First-principles data

## In2TeSe [Cm], sheet, 4 layers
HSE06+D3 results
cleaving energy: 0.25 J m-2

## Ta5WC6 [C2/m]
MACE-MPA-0 (machine-learned potential) results
lowest optical-branch frequency at the BZ center (negative for an imaginary mode): -25.53 cm^-1

## 1T-HfTe2 [P-3m1], neutral Te vacancy, 27-atom cell, Hf-rich
MACE-MPA-0 (machine-learned potential) results
remark: doubtful: it includes the strain energy of another functional's geometry
ΔE_f: 0.88 eV

## NbPt3Al2(110) [P4/mmm, tetragonal], 8.0 Å film
MACE-MPA-0 (machine-learned potential) results
surface energy per unit area: 1.46 J m-2

## Ti3Nb2Ru5 [P-1, triclinic], Hf-for-Nb substitution (Hf_Nb), 1 in 6
vdW-DF3-opt2 results
remark: doubtful: it includes the strain energy of another functional's geometry
ΔE_sub: -1.07 eV

## Zr4AlN2 [Cmcm]
LDA results
DOS within ~0.4 eV of E_F: 0.418 states/eV per atom

## InGaS3 [P61, hexagonal], Zn-for-Ga substitution (Zn_Ga), 1 in 6
HSE06 results
calculated largest spacing between adjacent energy levels near the Fermi level: 2.970 eV
calculated energy gap between occupied and unoccupied states: 0.000 eV
experiment: undoped InGaS3 (P61): band gap = 2.73 eV (imaging spectroscopic ellipsometry)

## Ti5TaN6 [C2/m], (010) surface, 13.5 Å film
vdW-DF-cx results
DOS within ~0.2 eV of E_F: 0.423 states/eV per atom